DFT results

* Co2Pd2SiGe (space group P-6m2): LDA (remark: not the ground state) average DOS within approximately ±0.2 eV of the Fermi level 0.750 states/eV per atom, spin polarisation near the Fermi level -16.22 %, largest single-site spin moment (m<sub>max</sub>) 0.260 μ_B
* Ti2MoVSi4 (space group Pmm2), -1.5% biaxial strain in the (010) plane: GGA-PBE V/N 14.2 Å^3/atom
* CaZrO3 (space group P4mm): GGA-PBE heat of formation -3.20 eV per atom; vs expt.: CaZrO3 (Pnma): formation enthalpy = -1776 kJ/mol (powder, 298.15 K, hydrofluoric acid solution calorimetry)
* LiCoF<sub>4</sub> (space group P2<sub>1</sub>/c, no. 14), spins ferromagnetic: PBE+U net magnetization 0.67 μ_B/atom
* ordered Si<sub>0.5</sub>Ge<sub>0.5</sub> (space group R-3m, no. 166), on the lattice of SiSn: optB88-vdW C<sub>44</sub> 32.04 GPa
* ordered In<sub>0.5</sub>Ga<sub>0.5</sub>Sb (space group P3m1, no. 156): PET-OMAD-S (machine-learned potential) C<sub>44</sub> 18.80 GPa, ν<sub>H</sub> 0.291, Vickers hardness (empirical model) 3.206 GPa, longitudinal wave velocity of the polycrystalline aggregate 3.578 km/s, speed of sound (shear waves, polycrystal) 1.941 km/s, θ<sub>D</sub> from the mean sound velocity 204.1 K
* ordered Ga<sub>0.75</sub>Al<sub>0.25</sub>Sb (space group Cm, no. 8), +2.4% biaxial strain in the (001) plane: GGA-PBEsol length of lattice vector a 14.71 Å, b 4.439 Å, c-axis lattice parameter 7.396 Å, mass density 5.070 g cm⁻³, average distance from each atom to its closest neighbor 2.667 Å, shortest bond length from Sb to its first coordination sphere 2.660 Å
* AlBiSc<sub>2</sub>O<sub>6</sub> (space group R32, no. 155): GGA-PBE direction-averaged hole mass m<sub>h</sub> (harmonic mean) 3.734 m0
* ordered In<sub>0.5</sub>Sc<sub>0.5</sub>N (space group Cm, no. 8): GGA-PBEsol K<sub>0</sub> 139 GPa
* HgCd<sub>2</sub>S<sub>2</sub>Se (space group P3m1, no. 156), -1.6% biaxial strain in the (0001) plane: LAK V/N 27.7 Å^3/atom
* MgCdGeSiO6 (space group R3), -3% biaxial strain in the (0001) plane: r²SCAN ΔE vs. the undeformed cell 29.60 meV per atom, average in-plane stress (tensile positive) -15.85 GPa
* LiRhIn<sub>2</sub> (space group Fm-3m, no. 225): WC V/N 16.8 Å^3/atom
* SrMn<sub>2</sub>P<sub>2</sub> (space group P-3m1, no. 164): rev-vdW-DF2 average DOS within approximately ±0.2 eV of the Fermi level 0.705 states/eV per atom, spin polarisation near the Fermi level 13.50 %, largest single-site spin moment (m<sub>max</sub>) 1.772 μ_B
* TiSeS (space group P-3m1, no. 164), +1.6% uniaxial strain along [11-20], other dimensions held: PBE+D3(BJ) average DOS within approximately ±0.2 eV of the Fermi level 0.270 states/eV per atom, ΔE vs. the undeformed cell 1.856 meV per atom, applied uniaxial stress (σ > 0 for tension) 2.071 GPa
* ordered Ga<sub>0.5</sub>Al<sub>0.5</sub>As<sub>0.5</sub>Sb<sub>0.5</sub> (space group I2<sub>1</sub>2<sub>1</sub>2<sub>1</sub>, no. 24): r²SCAN calculated E<sub>g</sub> 1.02 eV
* selenium (space group P3<sub>1</sub>21, no. 152), +1% biaxial strain in the (0001) plane: PBE+D3(BJ) (remark: doubtful) static relative permittivity 23.5; vs expt.: unstrained Se (hexagonal, P3121): static permittivity = 8.5 (300 K)